Simulation summary

PET-OMAD-S (machine-learned potential) run on trigonal AlAs₂NSb₂ (P3̄m1) finished: bulk modulus B = 92 GPa
PBEsol+SOC run on tetragonal Mn₂SnV (P4/mmm) (remark: doubtful) finished: N(E) within ~0.2 eV of EF = 0.712 states/eV per atom, largest local magnetic moment (spin contribution) = 1.915 μB, maximum absolute m_orb over all atomic sites = 0.021 μB
HSE06 hybrid DFT run on rhombohedral GaNi₂O₆P (R3) finished: calculated Eg (direct) = 4.037 eV, directional harmonic mean hole mass ⟨1/mh*⟩⁻¹ = 2.559 m_0, largest local magnetic moment (spin contribution) = 1.722 μB
HSE06 hybrid DFT run on vacancy-ordered double perovskite cesium hexachloroplatinate (Fm3̄m) finished: calculated Eg (direct) = 3.457 eV, directional harmonic mean hole mass ⟨1/mh*⟩⁻¹ = 3.751 m_0; vs expt.: optical gap 2.16 eV (powder)
r2SCAN meta-GGA run on trigonal AsCNbZr (P3̄m1), +2.4% (101̄0) biaxial strain, out-of-plane dimension fixed finished: N(E) within ~0.4 eV of EF = 0.377 states/eV per atom, strain energy = 23.93 meV/atom, mean in-plane normal stress in the tension-positive convention = 9.792 GPa
PET-OMat-S (machine-learned potential) run on La2Cu3ZnSn4 (P-4m2) finished: formation energy from the elements = -0.5 eV/atom
HSE06 hybrid DFT run on tetragonal CoGaMg (P4/nmm) finished: N(E) within ~0.2 eV of EF = 0.195 states/eV per atom, G_Hill = 36.05 GPa, modulus of elasticity (Hill average) = 93.58 GPa, elastic tensor component C11 = 187.8 GPa, elastic tensor component C12 = 22.32 GPa, elastic tensor component C13 = 40.76 GPa
HSE06 hybrid DFT run on VSe (P63/mmc) (remark: not the ground state) finished: volume per atom = 19 Å^3/atom; vs expt.: volume 16.59 Å³/atom (diffraction)
PBEsol+SOC run on V5Au7 (C2/m) (remark: doubtful) finished: N(E) within ~0.4 eV of EF = 1.159 states/eV per atom, largest local magnetic moment (spin contribution) = 1.671 μB, maximum absolute m_orb over all atomic sites = 0.040 μB
HSE06 hybrid DFT run on phi-AgIn₂ (I4/mcm), uniaxial strain ∥ [110]: +0.5% finished: volume per atom = 23 Å^3/atom; vs expt.: unstrained AgIn2 (I4/mcm): volume 22.17 Å³/atom (diffraction)
HSE06 hybrid DFT run on orthorhombic NiGa₂O₄ (nickel gallate) (Imma) finished: optical absorption threshold at 10 per micron = 4.280 eV, reflectivity R(λ = 589 nm) = 11.91 %, real refractive index (589 nm) = 2.054, Im(ñ) at 589 nm = 0.000, real refractive index (193 nm) = 2.680, Im(ñ) at 193 nm = 0.516
SevenNet-l3i5 (machine-learned potential) run on tetragonal CoCu₃NiPt (P4mm) finished: formation energy from the elements = 0.0 eV/atom
r2SCAN+D3(BJ)-ATM run on rhombohedral InSSc₂ (R3̄m) finished: formation energy from the elements = -1.4 eV/atom
PET-OMat-S (machine-learned potential) run on Hg5ZnS3Se3 (P3m1) finished: bulk modulus B = 47 GPa
r2SCAN meta-GGA run on orthorhombic BrI₂PbTl (Pmmm), at 0.5 GPa finished: volume per atom = 42 Å^3/atom
r2SCAN meta-GGA run on monoclinic ordered In₀.₁₂₅Al₀.₈₇₅As₀.₈₇₅P₀.₁₂₅ (Cm), +3% (100) biaxial strain, out-of-plane dimension fixed (remark: doubtful) finished: CBM effective mass = 0.34 m_0
r2SCAN meta-GGA run on tetragonal ordered Ge₀.₈Sn₀.₂O (I4) finished: volume per atom = 16 Å^3/atom
DFT (PBEsol) run on tetragonal AgCd₅ (P4/mmm) finished: ρ = 9.294 g/cm^3, mean distance to the closest neighbouring atom = 2.992 angstrom, a = 3.056 angstrom, lattice parameter c = 12.82 angstrom, Cd-site bond length averaged over the 12 nearest neighbours = 3.060 angstrom
DFT-LDA run on rhombohedral BaBiO₆ScSr (R3) finished: CBM effective mass = 0.60 m_0
PBEsol+SOC run on tetragonal MnPt (P4/mmm), uniaxial strain ∥ [100]: +1.5% finished: net magnetization = 0.0 μ_B/atom
r2SCAN-L run on tetragonal Co₃Ni₂Pt (I4₁/amd), +2.4% (001) biaxial strain finished: N(E) within ~0.4 eV of EF = 0.977 states/eV per atom, DOS spin polarization near EF = -68.16 %, largest local magnetic moment (spin contribution) = 1.836 μB
MACE-MPA-0 (machine-learned potential) run on eta-AuSn₄ (Ccce) finished: formation energy from the elements = -0.1 eV/atom; vs expt.: AuSn4 (phase not stated): formation enthalpy -9.25 kcal/mol, or -0.0802 eV/atom (298.15 K)
DFT (PBEsol) run on cubic CrNi₃S₄ (P4̄3m) finished: net magnetization = 0.1 μ_B/atom
DFT (PBEsol) run on Lu5CSe4 (I4/m) finished: formation energy from the elements = -1.5 eV/atom